First-principles data

In4NPAs2 in R3m, No. 160 (+2% uniaxial strain along [1-100]) was studied in SevenNet-0 (machine-learned potential), where its lowest optical phonon at the zone centre (negative if imaginary) equals 24.77 cm⁻¹. Fe2CoGe in P4/mmm was studied in DFT-LDA, where its calculated band gap equals 0.00 eV. ordered Ga0.5Al0.5P0.25As0.75 in R3m, No. 160 was studied in SevenNet-0 (machine-learned potential), where its energy of formation equals -0.44 eV/atom. Within DFT (PBEsol), Mg3ZnTi2O8 in R-3m is found to have a static permittivity of 11.4. Within DFT (PBEsol), TaAu in P4/nmm (+2.4% uniaxial strain along [100], other dimensions held) is found to have a density of states within about 0.2 eV of the Fermi level of 0.760 states/eV per atom, a mean Fermi velocity of 5.166 10⁵ m/s, an energy relative to the unstrained cell of 8.887 meV/atom and a uniaxial stress, positive in tension of 6.159 GPa. Within DFT (PBEsol), BiScO2S in P4mm, No. 99 is found to have a hole mass (harmonic mean over directions) of 0.589 m_e, a shear modulus (Hill average) of 27.38 GPa, a Young's modulus (Hill average) of 75.31 GPa, an elastic constant C11 of 177.6 GPa and an elastic constant C12 of 78.03 GPa. Within DFT-LDA, Ba2Cd2Cu4ZnHg in C222 (remark: doubtful: it includes the strain energy of another functional's geometry) is found to have an energy of formation of -0.08 eV/atom. Sn3NO4F3 in R3, No. 146 (at 5 GPa) was studied in PET-OMAD-S (machine-learned potential), where its volume equals 14.1 Å³/atom. Within hybrid DFT (HSE06), Al6BSb7 in R3m, No. 160 (remark: doubtful: it includes the strain energy of another functional's geometry) is found to have an energy of formation of -0.11 eV/atom. Within DFT (PBEsol), In2Al3As3P2 in R3m (remark: without LO-TO splitting) is found to have a top optical phonon of 441 cm-1. Within DFT (r2SCAN), intermetallic V4Rh in C2/m, No. 12 is found to have a lowest optical phonon at the zone centre (negative if imaginary) of 147.8 cm⁻¹. Within DFT (r2SCAN), ZrCrN in P4/nmm is found to have a lattice constant a of 3.144 Å, a lattice constant c of 7.375 Å, a density of 7.165 g/cm³ and a mean distance to the nearest neighbour of 2.114 Å. Within DFT (PBEsol), Ca3AlGa2Si2NbO14 in C2, No. 5 is found to have a volume of 12.1 Å³/atom. Zr4Ta3TiGe4 in I-42m was studied in r2SCAN+SOC, where its energy of formation equals -0.73 eV/atom. Within HISS, Tl2BiAsTe4 in P2/m is found to have a volume of 32.8 Å³/atom. Within DFT (r2SCAN), Ca2Pt3Sb (calcium platinum antimonide) in R-3m, No. 166 is found to have a resistivity times mean free path, ρλ (along c) of 9.203 10⁻¹⁶ Ω m². Within DFT (PBEsol), Ga4AsBi3 in I-42m, No. 121 is found to have a volume of 29.2 Å³/atom. Within hybrid DFT (HSE06), V5Pd in Cmmm (at 4.5 GPa) is found to have a calculated band gap of 0.00 eV. SrCuSeF in P4/nmm, No. 129 was studied in PBE0, where its calculated band gap equals 3.20 eV. Measurements on SrCuSeF (P4/nmm) find an optical gap of 2.8 eV (at an unstated temperature, by optical transmission, on a film). SrCaSn3O8 in Cm was studied in B3LYP, where its calculated band gap equals 4.30 eV. Within PET-OMAD-S (machine-learned potential), intermetallic Hf2RuCu in Fm-3m, No. 225 (+1.6% uniaxial strain along [110], other dimensions held) (remark: without LO-TO splitting) is found to have a top optical phonon of 155 cm-1. Na2LiTlI4 (sodium lithium thallium iodide) in Cmmm, No. 65 (+1% biaxial strain in the (010) plane, other dimensions held) was studied in DFT (r2SCAN), where its static permittivity equals 16.0. Within SCAN+rVV10, Sc2S3 in R-3 (at 1.5 GPa) is found to have a volume of 21.1 Å³/atom. Within PBEsol+DMFT, B2 RhAl (+2% uniaxial strain along [110]) is found to have a largest lasting moment of a d shell in the paramagnet of 0.053 μB, a largest instantaneous moment of a d shell of 1.122 μB and a mass enhancement of the quasiparticles of 1.077.